Simulation summary

PBEsol predicts that Sc3YB2N6 (Cm, monoclinic) (-1% biaxial strain in the (100) plane) has an atomic volume of 14 Å3/atom.
CHGNet 0.3.0 (machine-learned potential) predicts that FeMn2CSn (P4/mmm, tetragonal) (+3% uniaxial strain along [100]) has an atomic volume of 12 Å3/atom.
PBEsol gives Tl3AsSe2S (Cm, monoclinic) (+2.25% biaxial strain in the (001) plane) an atomic volume of 28 Å3/atom.
PBEsol gives MnFePtNi9 (P4mm) an atomic volume of 11 Å3/atom.
vdW-DF-cx gives BaCdAsF (P4/nmm, tetragonal) an atomic volume of 23 Å3/atom.
PBE predicts that TaWMo (Fmm2, orthorhombic) (-3% biaxial strain in the (001) plane) has an atomic volume of 16 Å3/atom.
PBEsol gives Sm2ZnVO6 (P4/mmm, tetragonal) an atomic volume of 11 Å3/atom.
rSCAN gives Ge an atomic volume of 23 Å3/atom. As measured, it has a volume of 22.63 Å³/atom (298 K, diffraction).
PBE+D3(BJ) gives 2H-GaS (-0.75% biaxial strain in the (0001) plane) an atomic volume of 21 Å3/atom. When unstrained GaS (P63/mmc) is measured, the volume is 21.57 Å³/atom (diffraction).
rigid-ion Morse (force field) predicts that SrCaTiSnO6 (I-4, tetragonal) (-1.5% biaxial strain in the (100) plane) has an atomic volume of 12 Å3/atom.
PET-OMat-S (machine-learned potential) predicts that HgZn7SeTe7 (Pm) (-2% uniaxial strain along [001]) has an atomic volume of 29 Å3/atom.
PBE+D3(BJ) gives Zn2Sn3O8 (C2/m, monoclinic) (at 4.5 GPa) an atomic volume of 12 Å3/atom.
PBEsol predicts that Cs2HfCl6 (Fm-3m, cubic) (-1.5% biaxial strain in the (110) plane) has an atomic volume of 30 Å3/atom.
PBEsol predicts that ScPb2AsO6 (Fm-3m, cubic) has an atomic volume of 12 Å3/atom.
PBEsol+D3 gives KLaSn2O6 (I-42m, tetragonal) (-0.75% biaxial strain in the (001) plane) an atomic volume of 13 Å3/atom.
r²SCAN gives ScTaO4 (P21/c, monoclinic) an atomic volume of 12 Å3/atom.
CHGNet 0.3.0 (machine-learned potential) predicts that MnFePd3Ni3 (Pmmm, orthorhombic) (at 3 GPa) has an atomic volume of 13 Å3/atom.
r²SCAN predicts that SnSi3Ge4 (P-43m) has an atomic volume of 23 Å3/atom.
PBEsol gives HfTiNb2Si4 (Pm) (+0.75% biaxial strain in the (100) plane) an atomic volume of 15 Å3/atom.
PBEsol predicts that SrFeO2 (P4/mmm, tetragonal) (+2.4% biaxial strain in the (001) plane) has an atomic volume of 13 Å3/atom. When unstrained SrFeO2 (P4/mmm) is measured, the volume is 13.84 Å³/atom (diffraction).
r²SCAN gives Mn3Co3Pt2 (P4mm, tetragonal) (-2% biaxial strain in the (001) plane) (remark: not the ground state) an atomic volume of 13 Å3/atom.
SCAN gives MoVC2 (R-3m, rhombohedral) an atomic volume of 10 Å3/atom.
PBEsol gives Pt2AgCu3 (Pm) an atomic volume of 14 Å3/atom.
PBEsol predicts that Mg2GeSiN4 (Pc) (at 5 GPa) has an atomic volume of 11 Å3/atom.